Computed values

At the PBEsol level, GeO8Zr3 [P-43m, #215] shows a mean electronic relative permittivity of 5.305, a long-wavelength refractive index (mean over directions) of 2.303 and a birefringence (extraordinary less ordinary index) of 0.000.

According to r²SCAN, Va_Y^0 (site 1 of 3) in Sb6ScY5 [C2/m, #12] (36-atom cell) has a density of states within about 0.4 eV of the Fermi level of 0.251 states/eV per atom.

According to r²SCAN, Ge_Ga in GaIn3P4 [P-4m2, #115] (1 in 4) has a lattice constant a of 4.113 Å, a lattice constant c of 11.57 Å, a mean distance from the doped site to its 4 nearest neighbours of 2.440 Å and a change in volume per atom of 0.663 %.

According to HSE03, a 2D sheet of Hf2Se10Sn3 [C2/m, #12] (1 layer) (remark: doubtful) has a calculated smallest direct gap of 0.977 eV.

At the MGGAC level, the (100) surface of Rb2AgCl7 [C2/m] (10.0 Å film) shows a calculated smallest direct gap of 1.143 eV.

According to PET-OMat-S (machine-learned potential), Zn_Pt in Hf4PdPt [P4/mmm, #123] (1 in 4) has a substitution energy of 1.81 eV.

According to mBEEF, AuCu5 [Cmmm, #65] has a density of states within about 0.2 eV of the Fermi level of 0.287 states/eV per atom.

According to r²SCAN, Pt_Si in CaF2-type CoSi2 (1 in 16) has a substitution energy of 0.92 eV.

According to HSE06, Al3GaN3P [Cm, #8] has a calculated widest gap near the Fermi level of 1.103 eV and a calculated gap between filled and empty levels of 1.103 eV.

According to r²SCAN, the (100) surface of Ca3Pd2Au7 [C2/m] (4.5 Å film) (remark: doubtful) has a density of states within about 0.2 eV of the Fermi level of 0.419 states/eV per atom.

According to HSE06, Cu3F2O2 [P21/c, #14] has a lattice constant a of 5.587 Å, a lattice constant b of 6.125 Å, a lattice constant c of 5.301 Å, a density of 5.307 g/cm³, a mean distance to the nearest neighbour of 1.920 Å and a β of the conventional cell of 116.0 °.

At the PBEsol level, MgO3Zn2 [Pmn21, #31] shows a calculated band gap of 1.18 eV. Measurements on MgO3Zn2 (alloy, P63mc) find a band gap of 3.99 eV (film, optical transmission).